With r2SCAN, we obtain for BaSr2MgO4 (Cmmm) a mean atomic volume of 16.1 A^3/atom.

Calculations on Ti3CS (P6_3mc) with r2SCAN yield an E_form of -1.07 eV per atom.

Calculations on KMgSb (P4/nmm) with r2SCAN+rVV10 yield a mean atomic volume of 31.4 A^3/atom. Measurements on KMgSb (P4/nmm) find a volume of 31.65 Å³/atom (diffraction).

Calculations on Li3MoO4 (P-1) with r2SCAN yield a density of 4.18 g/cm^3, a signed distance to the hull of all other phases (positive above) of 20 meV per atom and an energy of cohesion of 4.96 eV per atom.

With r2SCAN, we obtain for tetragonal strontium acetylide a magnetization M of 0.00 Bohr magnetons per atom.

With r2SCAN+rVV10, we obtain for antiperovskite Sr3SbN (Pm-3m) a density of 4.81 g/cm^3, a signed distance to the hull of all other phases (positive above) of -105 meV per atom and an energy of cohesion of 3.85 eV per atom.

Calculations on Ba8Y4CuW3O24 (I4/mmm) with r2SCAN+U+rVV10 yield a mean atomic volume of 14.8 A^3/atom.

Calculations on Mg2ZnSeS2 (Cmc21) with HSE06 yield a calculated bandgap of 3.81 eV.

Calculations on the (0001) surface of TiMn2 (P63/mmc) with r2SCAN yield a work function of 3.36 eV.

With r2SCAN, we obtain for Fe2ReAl (Fm-3m) a maximum magnetic moment on an individual atom of 2.43 μB, a saturation magnetization of 0.00 T, a Fermi-level spin polarization magnitude of 0.00 % and an energy gain of the FM state over the most stable alternative spin configuration of -246 meV per magnetic atom.

With r2SCAN+rVV10, we obtain for ordered ZnTe0.2Se0.8 (I-4m2) a density of 5.42 g/cm^3, a signed distance to the hull of all other phases (positive above) of 14 meV per atom and an energy of cohesion of 2.91 eV per atom.

With r2SCAN, we obtain for ZrIrZn (Cmcm) a calculated bandgap of 0.00 eV.

Calculations on CaInSb (Cmcm) with vdW-DF-cx yield a density of 5.05 g/cm^3, a signed distance to the hull of all other phases (positive above) of 32 meV per atom and a density of states at the Fermi energy of 0.11 per eV per atom.

With r2SCAN, we obtain for defect chalcopyrite cadmium gallium telluride a compression modulus of 30 GPa.

With DD-r2SCANH, we obtain for calcium titanate-type magnesium aluminium oxide a calculated bandgap of 9.21 eV.

Calculations on Sr2Pb2CuFeO6 (Pnc2) with HSE06 yield an E_form of -1.75 eV per atom.

Calculations on cubic perovskite CaNbO3 (Pm-3m) with r2SCAN yield a density of 4.71 g/cm^3, a signed distance to the hull of all other phases (positive above) of 152 meV per atom, an energy of cohesion of 6.38 eV per atom and a density of states at the Fermi energy of 0.24 per eV per atom.

With the relaxation of a second structure type (r2SCAN), we obtain for ScTiN2 (R-3m) a DFT band gap in the chalcopyrite structure of 0.00 eV.

Calculations on ZrSnO4 (Cmmm) with r2SCAN yield a mean atomic volume of 12.5 A^3/atom.

With r2SCAN+rVV10, we obtain for Na3LiS4 (P-6m2) a calculated bandgap of 1.45 eV.

With r2SCAN+rVV10, we obtain for Sr2SnS4 (Ama2) a density of 3.75 g/cm^3, a signed distance to the hull of all other phases (positive above) of 20 meV per atom and an energy of cohesion of 4.44 eV per atom. In the lab, Sr2SnS4 (orthorhombic) shows a density of 3.76 g/cm³ (X-ray density).

With PBEsol, we obtain for V3Cr2Ga(01-11) surface (P-3m1) (ISPIN = 1) a work function of 4.09 eV.

Calculations on Ti2VIn (P4/mmm) with r2SCAN yield a maximum magnetic moment on an individual atom of 1.53 μB, a saturation magnetization of 0.00 T, a Fermi-level spin polarization magnitude of 0.00 % and an energy gain of the FM state over the most stable alternative spin configuration of -21 meV per magnetic atom.

With HSE06, we obtain for CdZn2O3 (Cmc2_1) a mean atomic volume of 13.2 A^3/atom.

With HSE06, we obtain for Ca5P8 (C2/m) a calculated bandgap of 1.86 eV.

Calculations on Cs6OCl4 (R-3c) with Slack's formula on r2SCAN's elastic constants yield a Slack-model lattice thermal conductivity κL at 300 K of 0.4 W/(m·K).

Calculations on lanthanum oxide nitrate (LaO(NO3)) (Pmmn) with r2SCAN yield an E_form of -1.80 eV per atom.

Calculations on the (0001) surface of ThCo2H6 (P6/mmm) with r2SCAN yield a work function of 2.04 eV.

With r2SCAN+rVV10, we obtain for AgHg2GaTe4 (I-42m) a magnetization M of 0.00 Bohr magnetons per atom.

Calculations on AlV3O9 (C2/c) with r2SCAN yield a mean atomic volume of 14.5 A^3/atom.

With r2SCAN, we obtain for Ca5Si3(102) surface (I4/mcm) a work function of 2.97 eV.

With r2SCAN+rVV10, we obtain for Tl3PmS3 (P2_1/m) (remark: 4f moments left out) a magnetization M of 0.00 Bohr magnetons per atom.